## ordered Ta₁.₅Nb₀.₅CrC₃ in Pmm2, #25
DFT (PBEsol) results
theoretical bandgap energy: 0.00 eV

## ZrC in I4/mmm, #139
DFT (PBEsol) results
theoretical bandgap energy: 0.00 eV

## ordered In₀.₅Ga₀.₂₅Al₀.₂₅As in Cm, #8
vdW-DF-C09 results
theoretical bandgap energy: 0.00 eV

## HfGe₂SiO₈ in Pm, #6
BLYP results
theoretical bandgap energy: 1.97 eV

## Hf2ZrS6 in C2/m, sheet, 2 layers
HSE06@PBE results
theoretical bandgap energy: 2.02 eV

## tetragonal LaOCl (100) surface in P4/nmm, #129, 4.1 Å thick film
r2SCAN meta-GGA results
theoretical bandgap energy: 5.17 eV

## wurtzite ZnS (101̄0) surface in P6₃mc, #186, 13.1 Å thick film
HSE06@PBE results
theoretical bandgap energy: 3.43 eV
measured: bulk ZnS (2H, P63mc): band gap 3.91 eV (2 K, gap at Gamma)

## AlLuO₃ in R3c, #161
HSE06@PBE results
theoretical bandgap energy: 6.79 eV

## Ge3Si in R3m, (11-20) surface, 8.0 Å film, hydrogen-capped
DFT (PBEsol) results
theoretical bandgap energy: 1.18 eV

## ordered Sb₂Se₀.₅S₂.₅, 2D form
DFT (PBE) results
theoretical bandgap energy: 0.63 eV

## TiPbBr₆ in R3, #146, 2D form, layer count 4
DFT-LDA results
theoretical bandgap energy: 1.20 eV

## Al₂InP₃ (112̄0) surface in P3m1, #156, 4.0 Å thick film
DFT (PBEsol) results
theoretical bandgap energy: 2.05 eV

## lacunar spinel Ta₄GaSe₈ (001) surface, 15.5 Å thick film
DFT (PBEsol) results
theoretical bandgap energy: 0.00 eV
measured: bulk Ta4GaSe8 (F-43m): band gap 0.2 eV (single crystal, pristine insulating state, approximate, scanning tunnelling microscopy)

## hcp Tc (0001) surface in P6₃/mmc, #194, 4.4 Å thick film
revPBE results
theoretical bandgap energy: 0.00 eV
measured: bulk Tc (P63/mmc): band gap 0 eV (a metal, no gap)

## AcH₂ (111) surface in Fm3̄m, #225, 13.5 Å thick film
DFT-LDA results
theoretical bandgap energy: 0.00 eV

## NaYS2 in R-3m, (11-20) surface, 6.0 Å film
PBE0@PBE results
theoretical bandgap energy: 3.64 eV
measured: NaYS2 (R-3m): optical gap 4.01 eV (at room temperature, from photoluminescence excitation spectra, on an Eu-doped single crystal)

## WSeS in Cm, #8
GW (G0W0@PBE) results
theoretical bandgap energy: 1.22 eV
measured: WSeS (P3m1): optical gap 1.9 eV (film, 1 layer, 0 K, photoluminescence)

## TaScO₄ (010) surface in P1̄, #2, 15.3 Å thick film
revTPSS results
theoretical bandgap energy: 2.51 eV

## rhombohedral NbNaO₃ (112̄0) surface in R3c, #161, 5.4 Å thick film
DFT (PBE) results
theoretical bandgap energy: 3.38 eV
measured: bulk NbNaO3 (Pbcm): band gap 3.48 eV

## ordered InSe₀.₅S₀.₅ in R3m, #160, 2D form, layer count 3
HSE06@PBE results
theoretical bandgap energy: 1.48 eV

## K4Na4Si3GeAs8 in C2
TPSS results
theoretical bandgap energy: 0.91 eV

## ReCu₂Br₆ in R3̄, #148, 2D form, layer count 2
rev-vdW-DF2 results
theoretical bandgap energy: 0.29 eV

## NbP2 in C2/m, (100) surface, 15.4 Å film
r2SCAN meta-GGA results
theoretical bandgap energy: 0.00 eV

## hcp Mg in P63/mmc, (10-10) surface, 16.5 Å film
DFT (PBEsol) results
theoretical bandgap energy: 0.00 eV
measured: bulk Mg (P63/mmc): band gap 0 eV (a metal, no gap)

## WMoTe4 in Pmma
LDA (VWN) results
theoretical bandgap energy: 0.76 eV

## SnHfSe₂Te₂ in Pm, #6
r²SCAN+D3(BJ) results
theoretical bandgap energy: 0.00 eV

## AlInGa4P4As2 in Cm, (010) surface, 11.9 Å film
HSE06@PBE results
theoretical bandgap energy: 1.45 eV

## delta-GaSe, 2D form, 1L
HSE06@PBE results
theoretical bandgap energy: 2.83 eV
measured: GaSe (P63mc): band gap 3.5 eV (film, 1 layer, 77 K, scanning tunnelling spectroscopy)

## MoP2 in Cmc21
r²SCAN+rVV10 results
theoretical bandgap energy: 0.00 eV
measured: band gap 0 eV (orthorhombic Cmc21, metallic, no gap)

## ordered Mg₀.₅Zn₀.₅O (112̄0) surface in R3̄m, #166, 6.0 Å thick film
PW91 results
theoretical bandgap energy: 1.07 eV
measured: Mg0.5Zn0.5O (alloy): band gap 4.5 eV (film, metastable solid solution)

## ordered Sn₀.₅Ge₀.₅ (101̄0) surface in P6₃mc, #186, slab thickness 7.5 Å, H-passivated
DFT-LDA results
theoretical bandgap energy: 0.72 eV

## ordered Ga₀.₂Al₀.₈P₀.₆As₀.₄ (100) surface in Imm2, #44, 7.9 Å thick film
DFT (PBE) results
theoretical bandgap energy: 1.35 eV